Calculated properties

ordered W0.5Mo0.5 (Cmmm) by r2SCAN, from the Fermi surface => average plasma frequency ω_p 7.88 eV
KBaTa2O6 (P4/mmm) by r2SCAN, from the Fermi surface => average plasma frequency ω_p 3.80 eV
Pd2Si (palladium silicide) (I4/mmm) by r2SCAN, from the Fermi surface => average plasma frequency ω_p 7.10 eV; vs experiment: Pd2Si (P-62m): plasma energy 2.8 eV (Drude fit to optical constants)
Pd2AsTe (P21/c) by r2SCAN, from the Fermi surface => average plasma frequency ω_p 3.25 eV
BiGe4Te5 (Immm) by r2SCAN, from the Fermi surface => average plasma frequency ω_p 4.05 eV
Ni4AlSi3 (R3) by r2SCAN, from the Fermi surface => average plasma frequency ω_p 3.10 eV
luberoite (Pt5Se4) by r2SCAN, from the Fermi surface => average plasma frequency ω_p 3.24 eV
Zr3Se4 (Cmmm) by r2SCAN, from the Fermi surface => average plasma frequency ω_p 4.35 eV
Ti4Rh3 (R-3) by r2SCAN, from the Fermi surface => average plasma frequency ω_p 2.88 eV
La2Rh3Bi2 (I213) by r2SCAN+rVV10, from the Fermi surface => average plasma frequency ω_p 1.50 eV
Mg7Ga (P4/mmm) by r2SCAN+rVV10, from the Fermi surface => average plasma frequency ω_p 7.02 eV
YPt2B2C (yttrium platinum borocarbide) (I4/mmm) by r2SCAN, from the Fermi surface => average plasma frequency ω_p 5.04 eV
NiPdTe (Pnma) by r2SCAN+rVV10, from the Fermi surface => average plasma frequency ω_p 3.58 eV
Sr3As4O12 (Im-3m) by r2SCAN, from the Fermi surface => average plasma frequency ω_p 3.63 eV
V2InC (P63/mmc) by r2SCAN, from the Fermi surface => average plasma frequency ω_p 3.63 eV
moncheite (platinum ditelluride) by r2SCAN+rVV10, from the Fermi surface => average plasma frequency ω_p 4.08 eV; vs experiment: plasma energy 3.43 eV (in the basal plane, 10 K, Drude-Lorentz fit to infrared conductivity)